Task: estimate the GGA-PBEsol result for WNbC2 (R-3m) (on the lattice of TaNbC2).
Answer: N(E) within ~0.2 eV of E_F 0.444 states/eV per atom

Q: What does WC give for CuO (P63mc) (remark: doubtful: it includes the strain energy of another functional's geometry)?
A: The energy difference ΔE with respect to the I4/mmm phase is 18.32 meV per atom.

Task: estimate the SevenNet-0 (machine-learned potential) result for NiPt (R-3m) (-1% biaxial strain in the (0001) plane).
Answer: strain energy 3.816 meV per atom and mean in-plane stress (negative in compression) -4.638 GPa

Task: estimate the PBE+D3(BJ) result for Sb2STe2 (R3m) (-0.5% biaxial strain in the (0001) plane).
Answer: out-of-plane strain normal to (0001) 0.553 %

Q: What does HSE06 hybrid DFT give for Hf2N2Se (P-3m1) (on the lattice of Hf2N2S)?
A: The theoretical lowest direct bandgap is 2.753 eV.

Task: estimate the GW (G0W0 from PBE) result for cubic lithium bismuthide.
Answer: theoretical lowest direct bandgap 1.579 eV

Task: estimate the GGA-PBEsol result for AlGa3O6 (R3) (+0.8% biaxial strain in the (10-10) plane).
Answer: electron effective mass m* 0.27 m0

Q: What does WC give for cubic lanthanum chromite (remark: not the ground state)?
A: The theoretical E_gap is 0.23 eV.
Experiment gives LaCrO3 (orthorhombic, Pnma) an optical gap of 3.4 eV (optical measurement).

Task: estimate the AM05 result for Hf2Ti7 (Amm2) (+2% uniaxial strain along [100]).
Answer: N(E) within ~0.2 eV of E_F 0.962 states/eV per atom, strain energy 4.731 meV per atom and tension-positive uniaxial stress 4.351 GPa

Task: estimate the GGA-PBE result for LaLuO3 (lanthanum lutetium oxide) (P3m1) (remark: doubtful).
Answer: reciprocal of the direction-averaged inverse hole effective mass 1.148 m0

Q: What does GGA-PBEsol give for IrPt3Ni4Si8 (Pm)?
A: The volume per atom is 13.3 Å^3/atom.

Q: What does LAK give for ordered Hf0.5Zr0.5O2 (I-4m2)?
A: The volume per atom is 14.3 Å^3/atom.

Q: What does GGA-PBEsol give for TiGeCSi (P3m1)?
A: The volume per atom is 15.7 Å^3/atom.

Q: What does GW (G0W0 from PBE) give for GaAl2N3 (P3m1)?
A: The theoretical E_gap is 4.21 eV.
Experimentally, GaAl2N3 (alloy, P63mc) has a band gap of 4.87 eV (film, optical transmittance and reflectance).

Q: What does r²SCAN+rVV10 give for MoReS4 (P-3m1)?
A: The N(E) within ~0.4 eV of E_F is 0.430 states/eV per atom.

Q: What does PBE+D4 give for CdHg2Te3 (C2) (+1.5% uniaxial strain along [100])?
A: The electron effective mass m* is 0.35 m0.

Q: What does PET-MAD-S 1.6 (machine-learned potential) give for ordered Sn0.25Si0.25Ge0.5 (P-4m2) (+2.4% uniaxial strain along [001])?
A: The lowest optical phonon frequency at Γ (imaginary shown as negative) is 48.84 cm^-1.

Task: estimate the GGA-PBEsol result for beta-silicon nitride (+1% biaxial strain in the (10-10) plane, other dimensions held).
Answer: nearest-neighbor distance averaged over all atoms 1.751 Å, shortest bond length from Si to its first coordination sphere 1.746 Å and longest Si–X distance (X = first-shell neighbor) 1.759 Å

Q: What does MACE-MPA-0 (machine-learned potential) give for GeTiO4 (P-3m1) (+1.5% uniaxial strain along [11-20])?
A: The volume per atom is 23.1 Å^3/atom.

Task: estimate the GGA-PBEsol result for W2CrO9 (P4/mmm).
Answer: magnetic moment 0.03 μB per atom

Task: estimate the DFT-LDA result for 4H-germanium (+1% biaxial strain in the (0001) plane).
Answer: strain energy 2.383 meV per atom and mean in-plane stress (negative in compression) 1.692 GPa

Task: estimate the GGA-PBEsol result for AuLi2AsS4 (P-42m).
Answer: ΔH_f -0.50 eV/atom

Task: estimate the WC result for ZrMn6Al3As3 (P-6m2).
Answer: magnetic moment 0.88 μB per atom

Task: estimate the DFT-LDA result for Ti2Si (Fd-3m).
Answer: ΔH_f -0.11 eV/atom